Tl2ZnS2 in Ibam / r²SCAN+rVV10 / mean atomic volume 25.6 Å³ per atom
monoclinic K2NaBiO4 in P2/c, No. 13 / r²SCAN / mean atomic volume 15.5 Å³ per atom
tetragonal CuFe2VS4 in P-42m, No. 111 / r²SCAN / mean atomic volume 19.7 Å³ per atom
tetragonal Pt3Sb in I4/mmm, No. 139 / r²SCAN / mean atomic volume 16.8 Å³ per atom
rhombohedral Cr2NiAs3 in R-3c, No. 167 / r²SCAN / mean atomic volume 15.9 Å³ per atom
orthorhombic Ir3Si in Pnma, No. 62 / r²SCAN / mean atomic volume 13.8 Å³ per atom
orthorhombic TcOCl2 in Immm, No. 71 / r²SCAN+rVV10 / mean atomic volume 18.5 Å³ per atom
Cd5Te3Se2 in R3m / rev-vdW-DF2 / mean atomic volume 32.7 Å³ per atom
monoclinic NbSeCl in P21/m, No. 11 / r²SCAN+rVV10 / mean atomic volume 22.4 Å³ per atom
eta-MgZn2 in P63/mmc / PBE / mean atomic volume 16.7 Å³ per atom; vs experiment: volume = 16.23 Å³/atom (diffraction)
monoclinic YbLu2Te4 in C2/m, No. 12 / r²SCAN+rVV10 / mean atomic volume 32.9 Å³ per atom
wolframite-type GaTaO4 / r²SCAN / mean atomic volume 10.6 Å³ per atom
cubic Co2FeSi in Fm-3m, No. 225 / PBE / mean atomic volume 11.1 Å³ per atom
orthorhombic Al2(CN2)3 in Cmmm, No. 65 / PBE / mean atomic volume 27.7 Å³ per atom
NaCl-type SnAs / r²SCAN / mean atomic volume 23.8 Å³ per atom
Na5LiO3 in P2/c / PBE / mean atomic volume 14.1 Å³ per atom
tetragonal NaLuMo2O8 in I-4, No. 82 / r²SCAN / mean atomic volume 12.2 Å³ per atom
orthorhombic TlCdI3 in Pnma, No. 62 / PBE / mean atomic volume 39.7 Å³ per atom
trigonal K2ZrF6 in P-3m1, No. 164 / PBE / mean atomic volume 17.1 Å³ per atom; vs experiment: K2ZrF6 (Cmcm): volume = 14.46 Å³/atom (diffraction)
rhombohedral LaEuZr2N4 in R-3m, No. 166 / r²SCAN / mean atomic volume 14.3 Å³ per atom
RbB2F7 in Cm / r²SCAN0 / mean atomic volume 15.9 Å³ per atom
MnFeN2 in P-4m2 / r²SCAN / mean atomic volume 10.8 Å³ per atom
tetragonal KTl2ScF6 in I4/m, No. 87 / r²SCAN / mean atomic volume 18.0 Å³ per atom
V3Si5P in C2 / r²SCAN / mean atomic volume 12.4 Å³ per atom